Simulation summary

| Formula | Space group | Case | Functional | Result | lab value |
|---|---|---|---|---|---|
| Ba3In2O6 | I4/mmm | - | PBEsol | cell parameter a 4.186 angstrom; crystallographic density D_x 6.527 g cm⁻³; nearest-neighbor distance averaged over all atoms 2.240 angstrom | a = 4.192, c = 21.689 Å (diffraction) |
| GeBiGa3Te7 | P3m1 | - | r2SCAN+rVV10 | cell parameter a 4.100 angstrom; cell parameter along the c axis 23.62 angstrom; crystallographic density D_x 6.684 g cm⁻³; nearest-neighbor distance averaged over all atoms 2.839 angstrom | - |
| beta-nickel monoaluminide | - | - | PBE | cell parameter a 2.894 angstrom; crystallographic density D_x 5.871 g cm⁻³; nearest-neighbor distance averaged over all atoms 2.506 angstrom | a = 2.887 Å (298 K), density = 5.86 g/cm³ |
| Li6O2ClBr | P4/mmm | - | r2SCAN | cell parameter a 3.902 angstrom; cell parameter along the c axis 7.807 angstrom; crystallographic density D_x 2.640 g cm⁻³; nearest-neighbor distance averaged over all atoms 2.102 angstrom; smallest first-neighbour distance of lithium 1.914 angstrom; largest Li–ligand distance in the first coordination shell 1.989 angstrom | - |
| tetragonal Al₄Co | #87 | +1.6% uniaxial strain along [001] | PBEsol | cell parameter a 6.041 angstrom; cell parameter along the c axis 3.831 angstrom; crystallographic density D_x 3.963 g cm⁻³; nearest-neighbor distance averaged over all atoms 2.644 angstrom; smallest first-neighbour distance of aluminum 2.637 angstrom; largest Al–ligand distance in the first coordination shell 2.785 angstrom | - |
| tetragonal hafnium(IV) oxide | #137 | - | PBEsol | cell parameter a 3.552 angstrom; cell parameter along the c axis 5.131 angstrom; crystallographic density D_x 10.80 g cm⁻³; nearest-neighbor distance averaged over all atoms 2.057 angstrom | HfO2 (phase not stated): density = 10.01 g/cm³ |
| trigonal WNbS₃Se | #156 | - | rev-vdW-DF2 | cell parameter a 3.280 angstrom; cell parameter along the c axis 12.37 angstrom; crystallographic density D_x 6.513 g cm⁻³; nearest-neighbor distance averaged over all atoms 2.467 angstrom; smallest first-neighbour distance of selenium 2.550 angstrom; largest Se–ligand distance in the first coordination shell 2.550 angstrom | - |
| TiTa2NbO8 | Cmmm | at 4 GPa | PBE | cell parameter a 6.873 angstrom; unit cell dimension b 6.810 angstrom; cell parameter along the c axis 5.922 angstrom; crystallographic density D_x 7.557 g cm⁻³; nearest-neighbor distance averaged over all atoms 2.015 angstrom; avg. NN distance at the Ta site (6 neighbors) 2.033 angstrom | - |
| orthorhombic V₂GeO | #65 | at 4 GPa | PBEsol | cell parameter a 5.000 angstrom; unit cell dimension b 7.314 angstrom; cell parameter along the c axis 2.596 angstrom; crystallographic density D_x 6.666 g cm⁻³; nearest-neighbor distance averaged over all atoms 2.105 angstrom; smallest first-neighbour distance of germanium 2.500 angstrom | - |
| alpha-AgSbS2 | C2/c | - | r2SCAN | cell parameter a 12.78 angstrom; unit cell dimension b 4.616 angstrom; cell parameter along the c axis 13.26 angstrom; crystallographic density D_x 5.043 g cm⁻³; nearest-neighbor distance averaged over all atoms 2.455 angstrom; ∠(a, c) of the conventional cell 98.59 degrees | a = 12.859, c = 13.227 Å (295 K, powder XRD, on the paper's own axes), density = 5.29 g/cm³ (miargyrite, calculated from X-ray cell) |
| hexagonal Cr₄CAsP | #189 | - | PBE | cell parameter a 9.610 angstrom; cell parameter along the c axis 3.023 angstrom | - |
| tetragonal Al₄CoRh₂Ru | #99 | - | PBEsol | cell parameter a 2.942 angstrom; cell parameter along the c axis 11.73 angstrom; crystallographic density D_x 7.744 g cm⁻³; nearest-neighbor distance averaged over all atoms 2.527 angstrom; smallest first-neighbour distance of cobalt 2.475 angstrom; largest Co–ligand distance in the first coordination shell 2.519 angstrom | - |
| ZrNiSi2 | Pmn21 | -0.75% biaxial strain in the (100) plane | PBEsol | cell parameter a 3.873 angstrom; unit cell dimension b 5.602 angstrom; cell parameter along the c axis 5.138 angstrom; crystallographic density D_x 6.138 g cm⁻³; nearest-neighbor distance averaged over all atoms 2.442 angstrom; smallest first-neighbour distance of zirconium 2.673 angstrom | - |
| InGa4As5 | Imm2 | +2% biaxial strain in the (001) plane | PBE | cell parameter a 4.208 angstrom; unit cell dimension b 21.06 angstrom; cell parameter along the c axis 5.730 angstrom; crystallographic density D_x 5.025 g cm⁻³; nearest-neighbor distance averaged over all atoms 2.524 angstrom; smallest first-neighbour distance of indium 2.643 angstrom | - |
| rhombohedral GeSi₂C₂ | #160 | - | rVV10 | cell parameter a 3.089 angstrom; cell parameter along the c axis 49.62 angstrom; crystallographic density D_x 3.713 g cm⁻³; nearest-neighbor distance averaged over all atoms 1.913 angstrom | - |
| hexagonal AgScO₃ | #185 | at 8 GPa | PBE | cell parameter a 6.079 angstrom; cell parameter along the c axis 11.25 angstrom; crystallographic density D_x 5.556 g cm⁻³; nearest-neighbor distance averaged over all atoms 2.038 angstrom; smallest first-neighbour distance of scandium 2.074 angstrom; largest Sc–ligand distance in the first coordination shell 2.353 angstrom | - |
| tetragonal VTiCN | #123 | - | PBEsol | cell parameter a 2.967 angstrom; cell parameter along the c axis 4.135 angstrom; crystallographic density D_x 5.694 g cm⁻³; nearest-neighbor distance averaged over all atoms 2.068 angstrom; smallest first-neighbour distance of nitrogen 2.068 angstrom; largest N–ligand distance in the first coordination shell 2.098 angstrom | - |
| rhombohedral Ti₃Hf₂CN₄ | #160 | -1% biaxial strain in the (0001) plane | PBE | cell parameter a 3.086 angstrom; cell parameter along the c axis 38.13 angstrom; crystallographic density D_x 9.011 g cm⁻³; nearest-neighbor distance averaged over all atoms 2.172 angstrom; smallest first-neighbour distance of nitrogen 2.141 angstrom; largest N–ligand distance in the first coordination shell 2.277 angstrom | - |
| orthorhombic ordered W₀.₂₅Mo₀.₇₅Se₂ | #25 | - | rev-vdW-DF2 | cell parameter a 3.302 angstrom; unit cell dimension b 13.08 angstrom; cell parameter along the c axis 5.720 angstrom; crystallographic density D_x 7.417 g cm⁻³; nearest-neighbor distance averaged over all atoms 2.538 angstrom | - |
| rhombohedral ordered GaAs₀.₇₅Sb₀.₂₅ | #160 | - | r2SCAN | cell parameter a 4.092 angstrom; cell parameter along the c axis 40.13 angstrom; crystallographic density D_x 5.352 g cm⁻³; nearest-neighbor distance averaged over all atoms 2.474 angstrom; smallest first-neighbour distance of arsenic 2.447 angstrom; largest As–ligand distance in the first coordination shell 2.491 angstrom | - |
| tetragonal SnTi₂PbO₆ | #99 | +1.5% biaxial strain in the (110) plane | r2SCAN | cell parameter a 5.425 angstrom; cell parameter along the c axis 4.605 angstrom; crystallographic density D_x 6.345 g cm⁻³; nearest-neighbor distance averaged over all atoms 1.969 angstrom; smallest first-neighbour distance of titanium 1.729 angstrom; largest Ti–ligand distance in the first coordination shell 1.729 angstrom | - |
| trigonal ordered Sn₀.₇₅Si₀.₂₅ | #156 | - | PBEsol | cell parameter a 4.408 angstrom; cell parameter along the c axis 7.304 angstrom; crystallographic density D_x 5.191 g cm⁻³; nearest-neighbor distance averaged over all atoms 2.660 angstrom; smallest first-neighbour distance of silicon 2.606 angstrom; largest Si–ligand distance in the first coordination shell 2.665 angstrom | - |
| YCu | Pm-3m | at 2 GPa | PBEsol | cell parameter a 3.397 angstrom; crystallographic density D_x 6.458 g cm⁻³; nearest-neighbor distance averaged over all atoms 2.942 angstrom; smallest first-neighbour distance of copper 2.942 angstrom; largest Cu–ligand distance in the first coordination shell 2.942 angstrom; volume change -2.404 % | YCu (CsCl type, Pm-3m) at ambient pressure: a = 3.476 Å (298 K) |
| trigonal HgY₂Se₄ | #156 | at 1.5 GPa | PBEsol | cell parameter a 4.616 angstrom; cell parameter along the c axis 12.08 angstrom; crystallographic density D_x 5.171 g cm⁻³; nearest-neighbor distance averaged over all atoms 2.620 angstrom; average distance from the Hg site to the atoms in its nearest-neighbour shell 2.514 angstrom | - |